Calculated properties

Mg3ZnO4 (Cmmm)
functional: rigid-ion Morse (force field)
energy relative to the P4/mmm structure: -0.55 meV/atom

LiCo3Fe3Ge4 (R3m), -0.5% biaxial strain in the (11-20) plane
functional: DFT (PBE)
density of states within about 0.4 eV of the Fermi level: 0.841 states/eV per atom
spin polarisation near the Fermi level: -37.07 %
largest spin moment on one atom: 1.895 μB
energy relative to the unstrained cell: 0.573 meV/atom
mean in-plane stress, positive in tension: -1.484 GPa

PdPtGeSi (Pm), +1% biaxial strain in the (001) plane
functional: PET-OMAD-S (machine-learned potential)
energy relative to the unstrained cell: 2.021 meV/atom
mean in-plane stress, positive in tension: 2.116 GPa

GaAlNP (P3m1)
functional: PET-OMat-S (machine-learned potential)
remark: without LO-TO splitting
highest zone-center phonon: 673 cm⁻¹

Li3PSeS3 (Amm2)
functional: DFT-LDA
remark: doubtful: it includes the strain energy of another functional's geometry
formation energy: -0.98 eV per atom

Sr2HfSnO6 (Fm-3m)
functional: DFT (PBEsol)
lowest optical phonon at the zone centre (negative if imaginary): -167.2 cm⁻¹
mean electronic relative permittivity: 4.269
long-wavelength refractive index (mean over directions): 2.066
birefringence (extraordinary less ordinary index): 0.000

ScMn3B4O12 (R32)
functional: r2SCAN meta-GGA
largest spin moment on one atom: 3.900 μB

B2 HfCo (Pm-3m), at 12 GPa
functional: DFT (PBEsol)
remark: not the ground state; doubtful
magnetic moment: 0.00 μB per atom

AgCu5Sn2 (Pm), +2% biaxial strain in the (010) plane
functional: DFT (PBEsol)
volume: 14.9 Å³ per atom

CdHgTe2 (P-6m2), at 1 GPa
functional: DFT (PBE)
remark: doubtful
density of states within about 0.2 eV of the Fermi level: 0.257 states/eV per atom

HgZnS2 (Cm), -0.75% biaxial strain in the (010) plane
functional: SevenNet-l3i5 (machine-learned potential)
volume: 23.3 Å³ per atom

Si8C7Ge (Pm), +1% biaxial strain in the (100) plane
functional: PET-OMat-S (machine-learned potential)
energy relative to the unstrained cell: 2.818 meV/atom
mean in-plane stress, positive in tension: 3.837 GPa

GeSi9 (I-4), -2.4% biaxial strain in the (001) plane
functional: DFT (PBEsol)
strain normal to the (001) plane: 1.874 %

Ni2In-type Mn2Sn (P63/mmc), +1% uniaxial strain along [1-100]
functional: DFT (PBE)
magnetic moment: 2.01 μB per atom
experimental value: unstrained Mn2Sn (P63/mmc): saturation moment per atom = 0.9 μB

Ge2SSe (P21/m), -2.4% uniaxial strain along [100], other dimensions held
functional: rev-vdW-DF2
computed smallest direct gap: 0.960 eV
experimental value: unstrained Ge2SSe (alloy, Pnma): smallest direct gap = 1.38 eV (polarised absorption and photoreflectance)

BaAg2Ga (R-3m), +1.5% biaxial strain in the (0001) plane
functional: DFT (PBEsol)
strain normal to the (0001) plane: -1.065 %